crystal; space group; case; experiment; functional; remark; result
rutile SnO2; P42/mnm; -; volume 11.92 Å³/atom (diffraction); PET-MAD-S 1.6 (machine-learned potential); -; V/N 12.1 A^3/atom
C16H4F6P2Se2; P-1; -; -; SCAN0; -; calculated smallest direct gap 3.062 eV
Na2ZrSeO6; R-3; -1% biaxial strain in the (0001) plane; -; r2SCAN; -; "total energy per atom referenced to zero strain 2.332 meV per atom; ⟨σ∥⟩ (tension positive) -3.268 GPa"
manganese cobalt hafnium silicide MnCoHfSi₂; I4̄m2; -; -; SOGGA; -; V/N 13.3 A^3/atom
tantalum chromium germanide Ta₃Cr₃Ge₂; R32; -; -; r2SCAN; -; enthalpy of formation -0.03 eV per atom
A-type Sc₂O₃; -; -; Sc2O3 (Ia-3): highest zone-centre phonon 669 cm⁻¹ (powder, Raman); PBEsol; without LO-TO splitting; maximum zone-center phonon frequency (no LO-TO splitting) 558 1/cm
vanadium iron germanide V₄Fe₅Ge; P4/mmm; -; -; PBEsol; -; net magnetization 0.31 Bohr magnetons per atom
LaBaO₂Br; I4mm; at the lattice parameters of LaPbO₂Br; -; r2SCAN; -; calculated VBM–CBM gap 3.81 eV
LiIn5S4Se4; P-42m; -1% uniaxial strain along [110]; -; r2SCAN; -; strain averaged over the two transverse directions 0.290 %
Ta-W-Mo compound TaW₅Mo; Fmm2; under biaxial strain of -4.5% in the (001) plane, other dimensions fixed; -; EAM (force field); -; "total energy per atom referenced to zero strain 154.2 meV per atom; ⟨σ∥⟩ (tension positive) -37.89 GPa"
tantalum indium fluoride TaInF₃; Pm3̄m; -; -; MACE-MPA-0 (machine-learned potential); -; V/N 14.4 A^3/atom
barium calcium oxide BaCa₃O₄; Cmmm; -; -; SevenNet-0 (machine-learned potential); -; V/N 16.2 A^3/atom